* orthorhombic MoAgPt [Cmmm]: r²SCAN bulk modulus B$_0$ 195 GPa
* orthorhombic Ti$_2$Au$_3$ [Cmcm]: PET-OMat-S (machine-learned potential) bulk modulus B$_0$ 140 GPa
* triclinic C$_{26}$H$_{17}$I$_2$NO$_4$ [P$\bar{1}$]: rVV10 bulk modulus B$_0$ 11 GPa
* monoclinic Nb$_2$PdS$_4$ [C2/m]: r²SCAN bulk modulus B$_0$ 92 GPa
* tetragonal MgCu$_5$Sn [P4/mmm]: rVV10 bulk modulus B$_0$ 87 GPa
* cubic PuGa [Pm$\bar{3}$m]: PBEsol bulk modulus B$_0$ 71 GPa
* monoclinic ScTa$_5$ [C2/m]: PBEsol bulk modulus B$_0$ 158 GPa
* Mg3RuPd2InGa2 [Amm2]: r²SCAN bulk modulus B$_0$ 100 GPa
* rhombohedral Hf$_2$GaC [R3m]: r²SCAN bulk modulus B$_0$ 146 GPa
* tetragonal Rb$_2$SI$_4$ [I4/mmm]: PBEsol bulk modulus B$_0$ 9 GPa
* monoclinic MgAg$_2$SiS$_2$Se$_2$ [C2]: PET-MAD-S 1.6 (machine-learned potential) bulk modulus B$_0$ 54 GPa
* cubic LiHfIrSn [F$\bar{4}$3m]: PET-OMat-S (machine-learned potential) bulk modulus B$_0$ 144 GPa
* cubic Hf$_3$GaC [Pm$\bar{3}$m]: HSE06 bulk modulus B$_0$ 158 GPa
* orthorhombic PdZn [Pmmn]: PBEsol bulk modulus B$_0$ 150 GPa
* Mg3In2Ga3 [Immm]: PET-OMAD-S (machine-learned potential) bulk modulus B$_0$ 47 GPa
* tetragonal U$_2$Fe$_2$Ga [P4/mbm]: PET-OMat-S (machine-learned potential) bulk modulus B$_0$ 143 GPa
* trigonal MgBeCd$_2$Te$_4$ [P3m1]: PET-MAD-S 1.6 (machine-learned potential) bulk modulus B$_0$ 40 GPa
* B3 magnesium telluride: PBEsol bulk modulus B$_0$ 37 GPa
* monoclinic Ba$_3$Zn$_6$Al$_3$SiGe$_2$ [C2]: PET-OMat-S (machine-learned potential) bulk modulus B$_0$ 49 GPa
* tetragonal PbVO$_3$ [P4/mmm]: PBEsol bulk modulus B$_0$ 205 GPa
* tetragonal Ru$_4$ZnGa$_5$ [P4/mmm]: r²SCAN bulk modulus B$_0$ 183 GPa
* monoclinic Sc$_2$PdSi$_2$ [C2/m]: PBEsol bulk modulus B$_0$ 125 GPa
* orthorhombic MnNi [Cmmm]: PET-OMat-S (machine-learned potential) bulk modulus B$_0$ 169 GPa
* wurtzite CdO [P63mc], started as Cmc21: r²SCAN bulk modulus B$_0$ 101 GPa; vs expt.: CdO (Fm-3m): bulk modulus = 140 GPa
* rhombohedral Zr$_4$Co$_2$NiZn [R$\bar{3}$m]: r²SCAN bulk modulus B$_0$ 143 GPa
* altaite (lead telluride): PBEsol bulk modulus B$_0$ 45 GPa; vs expt.: bulk modulus = 45.6 GPa (rock salt, 0 K, ultrasonic wave velocity in single crystal)
* orthorhombic Mg$_4$La$_2$PtAg [Amm2]: r²SCAN bulk modulus B$_0$ 55 GPa
* orthorhombic Fe$_2$PtNi$_4$ [Imm2]: EAM (force field) bulk modulus B$_0$ 168 GPa
* rhombohedral Cd$_6$Au [R$\bar{3}$]: r²SCAN bulk modulus B$_0$ 52 GPa
* MnFe5CoNi [Immm]: MEAM (force field) bulk modulus B$_0$ 183 GPa
* cubic MoCr$_4$Ga [F$\bar{4}$3m]: HSE06 bulk modulus B$_0$ 255 GPa
* monoclinic Ca$_2$Si$_3$O$_8$ [C2/m]: MACE-MPA-0 (machine-learned potential) bulk modulus B$_0$ 163 GPa